Simulation summary

Calculations on rock-salt CsF (Fm-3m) with PBE+SOC yield a calculated minimum vertical band gap of 5.745 eV. With DFT-r2SCAN, we obtain for B₃P₂Sb (Cmc2₁) a calculated minimum vertical band gap of 0.735 eV. Calculations on diamond-cubic Ge (Fd-3m) with DFT-HSE06 yield a calculated minimum vertical band gap of 0.335 eV. Calculations on ordered SnS₁.₂₅Se₀.₇₅ (R3m) (-1.6% biaxial strain parallel to (0001)) with DFT (LDA) yield a calculated minimum vertical band gap of 0.242 eV. As measured, unstrained SnS1.25Se0.75 (alloy, P-3m1) has an optical gap of 1.71 eV (300 K, piezoreflectance). Calculations on an isolated sheet of ordered HfS₀.₅Se₁.₅ with PBE0@PBE yield a calculated minimum vertical band gap of 2.215 eV. With GLLB-SC, we obtain for RbAu₃Se₂ (P-3m1) (uniaxial strain ∥ [0001]: -0.75%) a calculated minimum vertical band gap of 3.855 eV. With DFT (LDA), we obtain for B3N2Sb (P31m) a calculated minimum vertical band gap of 1.588 eV. Calculations on Ag₂PbGeTe₄ (Ama2) with HSE06@PBE yield a calculated minimum vertical band gap of 1.032 eV. With GW (G0W0 from PBE), we obtain for AgAlS₂ (P3m1) a calculated minimum vertical band gap of 2.921 eV. When AgAlS2 (I-42d) is measured, the band gap is 3.19 eV (the energy of the direct band-edge exciton, at 300 K, by thermoreflectance spectroscopy, on a single crystal). Calculations on LuTaO₄ (Pc) with r2SCAN+rVV10 yield a calculated minimum vertical band gap of 4.177 eV. Calculations on defect chalcopyrite CdGa₂Se₄ (-0.5% biaxial strain parallel to (001)) with HSE06@PBE yield a calculated minimum vertical band gap of 2.100 eV. In the lab, unstrained CdGa2Se4 (I-4) shows a smallest direct gap of 2.43 eV (direct, optical absorption). Calculations on Ca₃PCl₃ perovskite with PBE+D3 yield a calculated minimum vertical band gap of 1.770 eV.